{"formula": "ZrTi₅N₆ (100)", "sg": "C2/m", "case": "12.8 Å film", "xc": "PET-OMat-S (machine-learned potential)", "γ_surf [J/m^2]": 1.35}
{"formula": "Ti₃Nb₂N₅ (001)", "sg": "Immm", "case": "7.6 Å film", "xc": "DFT-PBE", "near-Fermi-level density of states (DOS, window half-width ≈ 0.2 eV) [states/eV per atom]": 0.486}
{"formula": "YAlO3", "sg": "R-3c", "xc": "DFT-PBE", "remark": "doubtful: the cell is unstable against strain in DFT", "elastic modulus C11 [GPa]": 248.6, "elastic modulus C12 [GPa]": 266.8, "elastic modulus C13 [GPa]": 84.75, "elastic modulus C33 [GPa]": 348.7, "elastic modulus C44 [GPa]": 110.9}
{"formula": "InScAlN₃", "sg": "Imm2", "xc": "HSEsol", "theoretical band gap [eV]": 3.08}
{"formula": "trigonal Te (0001)", "sg": "P3₁21", "case": "7.9 Å film", "experimental value": "Te (P3121): work function 4.7 eV (polycrystal, preferred literature value)", "xc": "HSEsol", "WF [eV]": 4.91}
{"formula": "Ba₂SrTi₃O₉", "sg": "Amm2", "case": "neutral Ti vacancy (V_{Ti}) (site 1 of 3), 30-atom cell", "xc": "DFT-r2SCAN", "total magnetic moment per cell [μB]": 4, "maximum local spin moment [μB]": 0.415}
{"formula": "Nb₃Al₈ (110)", "sg": "C2/m", "case": "10.6 Å film", "xc": "DFT-PBE", "near-Fermi-level density of states (DOS, window half-width ≈ 0.2 eV) [states/eV per atom]": 0.567}
{"formula": "Cd₃HgSeTe₃", "sg": "Cm", "xc": "Stillinger-Weber (force field)", "volume per atom [Å3/atom]": 32.3}
{"formula": "Ta₂NbC₃ (100)", "sg": "C2/m", "case": "13.3 Å film", "xc": "DFT-r2SCAN", "near-Fermi-level density of states (DOS, window half-width ≈ 0.2 eV) [states/eV per atom]": 0.249}
{"formula": "TaSiC₂ (112̄0)", "sg": "P6₃mc", "case": "6.4 Å film", "xc": "DFT-PBE", "average nearest-neighbor distance [Å]": 1.894, "slab thickness between the outermost nuclei [Å]": 4.954, "min. internuclear distance [Å]": 1.806}
{"formula": "FeCuCo₂Mn₂Ni₂", "sg": "P4mm", "xc": "DFT-PBEsol", "total magnetic moment per atom [Bohr magnetons per atom]": 1.64}
{"formula": "InGa₄AlN₆", "sg": "P3m1", "xc": "PBE0@PBE", "theoretical widest band gap in the vicinity of the Fermi level [eV]": 2.709, "theoretical E_gap (HOMO-LUMO) [eV]": 2.709}
{"formula": "WRuO₄", "sg": "Cmmm", "xc": "DFT-PBE", "remark": "doubtful: it includes the strain energy of another functional's geometry", "heat of formation [eV/atom]": -1.55}
{"formula": "Ge2Si", "sg": "P3m1", "xc": "DFT-PBE", "lattice parameter along the a axis [Å]": 4.006, "c lattice constant [Å]": 19.58}
{"formula": "HfTiCl8", "sg": "P2", "case": "Se substituting for Cl (site 4 of 4), 1 in 24", "xc": "PBE+D3(BJ)", "ΔE_sub [eV]": 2.59}
{"formula": "HfSnSi₂O₈", "sg": "P1̄", "xc": "DFT-PBE", "hole conductivity effective mass (directional harmonic mean) [mₑ]": 1.752, "ΔH_mix relative to SnSiO₄ (P21/c) and HfSiO₄ (P21/c) [meV atom⁻¹]": 2.894}
{"formula": "TiPtSi₂ (100)", "sg": "Pmn2₁", "case": "8.1 Å film", "xc": "DFT-PBE", "WF [eV]": 4.40}
{"formula": "PbSe", "case": "(001) film, about 9 Å thick, with Sn for the outermost Pb", "xc": "WC", "valence band maximum below the vacuum level [eV]": 4.33}
{"formula": "diamond (C)", "case": "(110) surface, 5.0 Å film, hydrogen-capped", "xc": "DFT-PBEsol", "electron affinity (EA) [eV]": 1.14}
{"formula": "L10 AuCu", "case": "substitutional Ag impurity at the Cu site (Ag_{Cu}), 1 in 16", "xc": "DFT-PBE", "ΔE_sub [eV]": 0.20}
{"formula": "In₃Al₂PAs₄ (112̄0)", "sg": "R3m", "case": "4.2 Å film", "xc": "SevenNet-0 (machine-learned potential)", "γ_surf [J/m^2]": 0.37}
{"formula": "Li₂Sn₅ (100)", "sg": "P4/mbm", "case": "15.2 Å film", "xc": "DFT-PBEsol", "WF [eV]": 3.79}
{"formula": "HfSi", "case": "thin (100)-oriented layer, about 14 Å thick, with Pd for the outermost Hf", "xc": "DFT-PBE", "average nearest-neighbor distance [Å]": 2.541, "out-of-plane distance between the outermost atoms [Å]": 11.39, "minimum distance d_min from a substitution site to any atom in the rest of the slab [Å]": 2.421}
{"formula": "Si5CGe4", "sg": "R3m", "case": "(11-20) surface, 5.6 Å film", "xc": "DFT-r2SCAN", "WF [eV]": 4.85}
{"formula": "HfSSe", "sg": "P3m1", "xc": "DFT-PBE", "remark": "doubtful: it includes the strain energy of another functional's geometry", "heat of formation [eV/atom]": -1.51}
{"formula": "SrZrAg₂Ga₂", "sg": "Imm2", "xc": "DFT (LDA)", "near-Fermi-level density of states (DOS, window half-width ≈ 0.2 eV) [states/eV per atom]": 0.692}
{"formula": "zincblende CdSe", "sg": "F4̄3m", "experimental value": "CdSe (P63mc): volume 28.05 Å³/atom (diffraction)", "xc": "vdW-DF-cx", "volume per atom [Å3/atom]": 28.2}
{"formula": "Hf₃Nb₂CN₄", "sg": "R3̄m", "case": "neutral Nb vacancy (V_{Nb}), 40-atom cell, from the pure elements", "xc": "DFT-r2SCAN", "remark": "doubtful: it includes the strain energy of another functional's geometry", "formation enthalpy [eV]": 1.74}
{"formula": "GaScO3", "sg": "P3m1", "case": "sheet, 1 layer", "xc": "r2SCAN+rVV10", "remark": "doubtful", "valence band maximum below the vacuum level [eV]": 6.05}
{"formula": "B1 InP (001)", "case": "10.9 Å film", "experimental value": "InP (zincblende, F-43m): work function 4.65 eV", "xc": "DFT-PBE", "WF [eV]": 4.64}
{"formula": "GeBiSbTe4", "sg": "Cm", "case": "sheet, 1 layer", "xc": "rev-vdW-DF2", "heat of formation [eV/atom]": -0.10}
{"formula": "Al₄As₃P", "sg": "P4̄3m", "xc": "PBE+D3(BJ)", "heat of formation [eV/atom]": -0.47}